Computed values

- trigonal ZnMnS2 (space group P3m1, no. 156): DFT-r2SCAN mean atomic volume 20.5 Å3/atom
- LuPt2Si2 (space group P4/nmm): DFT-r2SCAN mean atomic volume 16.7 Å3/atom [measured: LuPt2Si2 (I4/mmm): volume 16.67 Å³/atom (diffraction)]
- tetragonal Ba2Au4ZnIn3 (space group P-4m2, no. 115): DFT-r2SCAN mean atomic volume 25.6 Å3/atom
- monoclinic Y4Bi2AsTe (space group P2/m, no. 10): r2SCAN+rVV10 mean atomic volume 28.8 Å3/atom